Experiment gives CuInS2 (I-42d) a volume of 21.22 Å³/atom (diffraction).
Task: estimate the HSE12s result for chalcopyrite copper indium sulfide [No. 122].
Answer: volume 21.6 Å³ per atom

Q: What does r²SCAN give for fergusonite lutetium tantalate [No. 15]?
A: The formation energy is -3.52 eV per atom.